[DFT-LDA] Al₃NiCoRu in P4mm, (001) plane strained biaxially by +1%: V/N = 12.0 A^3/atom
[optB88-vdW] Pd₂YGe₂ in I4/mmm: V/N = 18.9 A^3/atom
[r2SCAN+D3(BJ)] C2Cl4S2 in P21/c, at 6 GPa: V/N = 17.2 A^3/atom
[PET-OMAD-S (machine-learned potential)] A15 IrV₃: V/N = 13.2 A^3/atom; vs experiment: volume 13.70 Å³/atom (diffraction)